DFT results

| Compound | Space group | measured | Theory | Bulk elastic modulus [GPa] |
|---|---|---|---|---|
| PbCdB$_2$O$_6$ | R$\bar{3}$, no. 148 | - | r2SCAN+rVV10 | 139 |
| NaMgBrCl2 | Pnma | - | r2SCAN | 33 |
| Ni$_5$Mg$_5$Sb | P3m1, no. 156 | - | r2SCAN | 95 |
| Al$_2$CO (aluminum monoxycarbide) | Pna2$_1$, no. 33 | - | r2SCAN | 165 |
| Cd$_2$Si$_2$AsP$_3$ | C2, no. 5 | - | r2SCAN | 79 |
| La$_2$Si$_2$O | Pmmn, no. 59 | - | r2SCAN | 63 |
| Zn$_3$Mg$_2$Lu$_2$Ba$_3$O$_{11}$ | F$\bar{4}$3m, no. 216 | - | r2SCAN | 107 |
| Be$_4$NbSc$_3$Si$_4$ | P$\bar{3}$m1, no. 164 | - | r2SCAN | 119 |
| ZrO$_4$Se | P2$_1$2$_1$2$_1$, no. 19 | - | r2SCAN+D4 | 37 |
| thiospinel Fe$_2$CoS$_4$ | - | - | r2SCAN | 57 |
| Si3As4 | P21/m | - | r2SCAN | 17 |
| Si$_{12}$BC$_{11}$ | P3m1, no. 156 | - | r2SCAN | 217 |
| Cu6AlSi | Pmm2 | - | r2SCAN | 158 |
| AlGaCuF$_7$ | Cc, no. 9 | - | r2SCAN+D4 | 33 |
| trigonal ScBi₂KRb₂S₆ | P3̄m1 | - | r2SCAN+rVV10 | 48 |
| PaTlO$_3$ | Pm$\bar{3}$m, no. 221 | - | r2SCAN | 147 |
| CrO$_2$ (chromium dioxide) | Cmcm, no. 63 | CrO2 (P42/mnm): bulk modulus = 235 GPa (powder, high-pressure X-ray diffraction) | r2SCAN+U | 107 |
| CuCd2AlSe4 | I-42m | - | r2SCAN+rVV10 | 63 |
| Ga$_2$LaN$_3$ | Cmc2$_1$, no. 36 | - | r2SCAN | 150 |
| BeIr$_2$Ti | Fm$\bar{3}$m, no. 225 | - | PBEsol | 264 |
| Ca2HfZrS6 | P21/c | - | r2SCAN | 76 |
| Al$_2$MgSc | P3m1, no. 156 | - | r2SCAN+rVV10 | 76 |
| Co$_3$Se$_4$ (tricobalt tetraselenide) | C2/m, no. 12 | - | LDA | 130 |
| Pb$_2$NiWO$_6$ (lead nickel tungstate) | Pnma, no. 62 | - | r2SCAN+U | 111 |